First-principles data

formula, space group, theory, net magnetic moment μ [μ_B/atom], measured
FeCoNi, "I4mm, tetragonal", r²SCAN, 1.82, "Fe0.333Co0.333Ni0.333 (alloy, Fm-3m): saturation moment per atom 1.702 μB (5 K, SQUID magnetometry)"
LaFeCN, P4/nmm, r²SCAN, 0.48, -
K6CdF12, R-3, r²SCAN, 0.21, -
Li3Cu2PtO6, "C2/m, monoclinic", r²SCAN, 0.25, -
Rb3La2UTe6, "C2/m, monoclinic", r²SCAN+rVV10, 0.25, -
MnSc3S6, "R3, rhombohedral", r²SCAN, 0.40, -
Rb2LiCaF6, "P4/mmm, tetragonal", r²SCAN, 0.10, -
Sc2V3O8, "P-1, triclinic", r²SCAN+U, 0.00, -
BaNiReO6, "C2, monoclinic", r²SCAN+U, 0.11, -
RbCuPaTe3, "Cmcm, orthorhombic", r²SCAN+rVV10, 0.00, -
CaRuF6, "C2/m, monoclinic", r²SCAN+rVV10, 0.00, -
K2NaMnF6, "I4/mmm, tetragonal", r²SCAN+U, 0.40, -